Calculated properties

Formula & Space group & System & Functional & Remark & Result & observed \\
\hline
cubic TiNbMnRu(110) & F-43m & slab thickness = 6.5 Å & r2SCAN+rVV10 & doubtful & density of states within about 0.2 eV of the Fermi energy 0.780 states/eV per atom; spin polarisation in the vicinity of the Fermi level -26.82 %; largest atomic spin magnetic moment 3.588 μB & - \\
tetragonal Mg3IrAu2(110) & P4/mmm & slab thickness = 13.4 Å & r2SCAN+SOC & - & density of states within about 0.2 eV of the Fermi energy 0.385 states/eV per atom & - \\
orthorhombic TiNi2CuAl2 & Amm2 & - & r2SCAN+rVV10 & - & density of states within about 0.2 eV of the Fermi energy 0.664 states/eV per atom & - \\
Co2PtNi8 & C2/m & (001) surface, 5.4 Å film & BEEF-vdW & - & density of states within about 0.2 eV of the Fermi energy 1.371 states/eV per atom; spin polarisation in the vicinity of the Fermi level -70.38 %; largest atomic spin magnetic moment 1.964 μB & - \\
monoclinic HfTiSe3Te & Pm & atomically thin sheet, 1 ML & r2SCAN+D3(BJ) & - & density of states within about 0.2 eV of the Fermi energy 0.227 states/eV per atom & - \\
orthorhombic NbW4Mo & Cmm2 & - & EV93 & - & density of states within about 0.2 eV of the Fermi energy 0.429 states/eV per atom & - \\
tetragonal La3Cu2Zn(110) & P4/mmm & slab thickness = 7.7 Å & DFT-PBEsol & - & density of states within about 0.2 eV of the Fermi energy 1.041 states/eV per atom & - \\
tetragonal Fe5PtPdNi3(110) & P4mm & slab thickness = 7.3 Å & DFT-PBEsol & - & density of states within about 0.2 eV of the Fermi energy 1.054 states/eV per atom; spin polarisation in the vicinity of the Fermi level -62.36 %; largest atomic spin magnetic moment 3.137 μB & - \\
Ti2Sn & - & (10-10) film, about 8 Å thick & LDA (VWN) & - & density of states within about 0.2 eV of the Fermi energy 1.239 states/eV per atom & - \\
hexagonal Mn3Sn & P63/mmc & - & BLYP & - & density of states within about 0.2 eV of the Fermi energy 1.012 states/eV per atom; spin polarisation in the vicinity of the Fermi level 19.55 %; largest atomic spin magnetic moment 1.634 μB & ordered moment = 3 μB (for Mn, by neutron diffraction) \\
RuPtP & - & (110) film, about 8 Å thick & v2-sregTM & - & density of states within about 0.2 eV of the Fermi energy 0.510 states/eV per atom & - \\
ScTiIrNi & F-43m & (110) surface, 10.9 Å film & rMS-RPBEl & - & density of states within about 0.2 eV of the Fermi energy 0.750 states/eV per atom & - \\